Calculated properties

compound  space group  system  method  remark  compression modulus [GPa]  lab value
GaIn2PAs2  I-4m2  -  SevenNet-0 (machine-learned potential)  -  52  -
rock-salt NbC  Fm-3m  at 6 GPa  DFT (PBEsol)  -  347  NbC (Fm-3m) at ambient pressure: bulk modulus = 300 GPa (ultrasonic)
PtRu2  P-3m1  -  DFT (PBEsol)  -  315  -
TiW3Al2C2  P3m1  -  SevenNet-l3i5 (machine-learned potential)  -  180  -
LaCu2  P6/mmm  -  WC  -  82  -
wurtzite CdS  -  -  LDA+U  -  68  bulk modulus = 62 GPa
HgF2  Fm-3m  -  PET-OMAD-S (machine-learned potential)  -  105  bulk modulus = 94.4 GPa (powder, high-pressure X-ray diffraction)
fcc Au  -  -  DFT (PBE)  -  146  bulk modulus = 173.5 GPa (fcc, 298 K)
diamond-cubic Ge  Fd-3m  -  DFT (PBEsol)  -  67  bulk modulus = 74.9 GPa (diamond, 0 K)
HgCd2SSe2  I-4m2  -  DFT (PBEsol)  -  55  -
laurite (RuS2)  -  -  DFT (PBEsol)  -  197  -
antifluorite Na2S  Fm-3m  at 1.5 GPa  DFT (PBEsol)  -  36  Na2S (antifluorite, Fm-3m) at ambient pressure: bulk modulus = 49.4 GPa (isothermal, literature value used as model input)
cristobalite-type BAsO4  -  -  DFT (PBEsol)  -  52  bulk modulus = 49 GPa (powder, high-pressure X-ray diffraction)
delafossite AgInO2  R-3m  +1.5% biaxial strain in the (0001) plane  DFT (PBEsol)  -  116  -
SnSi2  I41/amd  -  DFT (PBEsol)  -  81  -
rock-salt HfC  -  -  DFT (PBEsol)  -  255  bulk modulus = 242 GPa (room-temperature experiment of Brown et al. 1966)
Mo3Ti  P4/mmm  -  EAM (force field)  -  218  -
Pt  Fm-3m  -  AM05  -  293  bulk modulus = 278 GPa
YRu3B2  P6/mmm  -  PET-OMAD-S (machine-learned potential)  -  226  -
AgCl  P63mc  -  DFT (PBEsol)  -  39  AgCl (rock salt, Fm-3m): bulk modulus = 44.17 GPa (single crystal, from stiffness constants)
Na2HF  P4/mmm  -  PET-OMAD-S (machine-learned potential)  -  30  -
GaCu2Ti  Fm-3m  -  DFT-LDA  -  168  -
AlSc2YN4  Cmmm  -  DFT (PBEsol)  -  205  -
Mg2BaP2  P-3m1  -  PET-OMAD-S (machine-learned potential)  -  54  -
AgCuGa  P3m1  -  DFT (PBEsol)  -  114  -
rock-salt PbSe  Fm-3m  at 6 GPa  DFT (PBEsol)  -  80  PbSe (Fm-3m) at ambient pressure: bulk modulus = 54.1 GPa (298 K)
NbAlC2  P3m1  -  DFT (PBEsol)  -  191  -
ZnHg3Te4  P-43m  -  DFT (PBEsol)  -  44  -
PtCuAl2  P2/m  -  EAM (force field)  doubtful: it relaxed to a cell whose proportions differ from the given one's by over 8%  144  -
LaZn  Pm-3m  -  r2SCAN meta-GGA  -  49  -
sphalerite ZnTe  -  -  DFT (PBEsol)  -  51  bulk modulus = 51 GPa (zincblende)
rock-salt LiCl  Fm-3m  -  DFT (PBEsol)  -  35  bulk modulus = 31.68 GPa (NaCl structure, 298 K, from single-crystal elastic constants)